According to DFT-PBEsol, VFeNi₆ intermetallic (space group No. 65) has a density ρ of 8.898 g/cm³, an average nearest-neighbor distance of 2.462 Å, a cell parameter a of 6.996 Å, a cell parameter along the b axis of 14.00 Å, a c-axis lattice parameter of 3.497 Å and a mean bond length between the V site and its 12 nearest neighbours of 2.468 Å.
According to DFT-r2SCAN, MgZnO2 (space group Pmmn) (+1.2% uniaxial strain along [001]) has a computed E_g (direct) of 2.899 eV. In experiments on MgZnO2 (alloy, P63mc), the band gap is 4.5 eV (film).
According to DFT-PBE, CuPt-ordered GaP₀.₅As₀.₅ has a lowest q = 0 optical phonon frequency ν_opt (minus sign if imaginary) of 69.14 cm⁻¹.
At the DFT-PBE level, Fe3Ni2In8 (space group I-42m) shows a cell parameter a of 9.954 Å and a c-axis lattice parameter of 9.997 Å.
According to DFT-PBE, Sn (tin) (space group No. 221) has a computed bandgap of 0.0 eV. Experimentally, Sn (α, Fd-3m) has a band gap of 0.0 eV (300 K).
According to RPBE, the cesium thallium fluoride CsTlF₃ (space group No. 225) has a computed bandgap of 1.8 eV.
According to DFT-PBEsol, the bismuth aluminum oxide Bi₂Al₄O₉ (space group No. 55) (-0.75% biaxial strain in the (001) plane) has a computed bandgap of 2.6 eV.
According to DFT (LDA), LiInPBr (space group No. 160) (remark: doubtful: it includes the strain energy of another functional's geometry) has an E_f of -0.8 eV per atom.
According to vdW-DF-cx, WC-type MoN (space group P-6m2) has a V/N of 10 Å³/atom. Measurements on MoN (P63mc) find a volume of 10.01 Å³/atom (diffraction).
According to DFT-PBE, cubic perovskite cesium lead tribromide (+5.4% shear strain between [110] and [001]) has an E_strained − E_unstrained of 1.688 meV/atom and a shear stress of 0.239 GPa.
At the DFT-r2SCAN level, rock-salt SrO (space group Fm-3m) shows a V/N of 17 Å³/atom. In experiments on it, the volume is 17.01 Å³/atom (diffraction).
At the HSEsol level, the potassium yttrium hafnium oxide KYHf₂O₆ (space group No. 38) shows a computed bandgap of 5.5 eV.
At the DFT-PBEsol level, the rubidium yttrium cadmium nitride RbYCdN₂ (space group No. 16) (+2.4% biaxial strain in the (100) plane, other dimensions held) (remark: doubtful: the gap is so narrow that the bands may be inverted) shows a direction-averaged hole mass m_h (harmonic mean) of 2.790 m_0.
At the LAK level, ordered Mg₀.₂Hg₀.₂Zn₀.₆Te (space group No. 160) (remark: doubtful: it includes the strain energy of another functional's geometry) shows an E_f of -0.5 eV per atom.
According to DFT-PBE, Pt₁₂ZnAl₃ intermetallic (space group No. 123) has a N(E) within ~0.4 eV of E_F of 0.667 states/eV per atom.
According to r2SCAN+rVV10, the lead tin hafnium oxide Pb₂SnHf₃O₉ (space group No. 164) has a V/N of 14 Å³/atom.
At the DFT-PBEsol level, rock salt scandium bismuthide shows a V/N of 26 Å³/atom.
At the PET-OMat-S (machine-learned potential) level, BaZrPCl (space group No. 160) shows a c44 of 20.29 GPa, a Poisson's ratio (Hill) of 0.302, a polycrystalline longitudinal elastic wave velocity v_l of 3.814 km s⁻¹, a polycrystalline transverse sound velocity of 2.032 km s⁻¹ and a Debye temperature from elastic wave velocities of 228.7 K.
At the DFT-PBE level, a freestanding sheet of MoS₂ (molybdenum disulphide) shows a VBM depth below vacuum of 6.0 eV.
According to DFT-PBEsol, rutile VO2 (space group P42/mnm) (at 6 GPa) has a cell parameter a of 4.509 Å, a c-axis lattice parameter of 2.792 Å, a density ρ of 4.851 g/cm³, an average nearest-neighbor distance of 1.899 Å and a mean bond length between the V site and its 6 nearest neighbours of 1.900 Å. In the lab, VO2 (P42/mnm) at ambient pressure shows a = 4.556, c = 2.86 Å (cell with a = b). In the lab, VO2 (tetragonal, P42/mnm) at ambient pressure shows a density of 4.65 g/cm³ (theoretical density).
At the PET-OMat-S (machine-learned potential) level, a freestanding sheet of VMoSe₂Te₂ shows an E_f of -0.5 eV per atom.
At the DFT-PBE level, CoNiSi4 (space group I41/amd) (+1.6% uniaxial strain along [110]) shows a V/N of 13 Å³/atom.
According to DFT-PBE, the magnesium zinc oxide Mg₂ZnO₃ (space group No. 156) (P3m1 order with 17% unlike pairs) (remark: doubtful: it includes the strain energy of another functional's geometry) has a configurational energy relative to the ordered P3m1 structure containing 33% unlike pairs of 3.354 meV/atom.
According to PET-OMAD-S (machine-learned potential), AuAg12In3 (space group Pmmm) has a V/N of 17 Å³/atom.